DFT results

optB88-vdW run on Bi2InSbTe6, 2D sheet, +2% biaxial strain in its plane (remark: doubtful) finished: ionization potential = 5.35 eV
r2SCAN run on Zn6Te5O (P31m) finished: mean electron mass = 0.11 electron masses
PBEsol run on ScInGaN3 (scandium indium gallium nitride) (P3m1) (remark: without LO-TO splitting) finished: top optical phonon = 617 cm⁻¹
PBE run on SiC (P3m1) finished: mean electron mass = 0.35 electron masses [lab value: SiC (α, wurtzite, P63mc): electron mass 0.6 m_e]
PBEsol run on wurtzite AlAs (P63mc) finished: static permittivity = 11.5 [lab value: AlAs (zincblende, F-43m): static permittivity 10.1 (300 K)]
LDA run on NaLaTi2O6 (I-42m) (remark: doubtful) finished: hole mass (harmonic mean over directions) = 1.994 m_e
PBE0@PBE run on SnGe2O6 (C2), -2% biaxial strain in the (010) plane finished: calculated smallest direct gap = 5.056 eV
MACE-MPA-0 (machine-learned potential) run on TiO2 (titanium oxide) (P3121) finished: volume = 19.7 Å³ per atom [lab value: TiO2 (P42/mnm): volume 10.41 Å³/atom (diffraction)]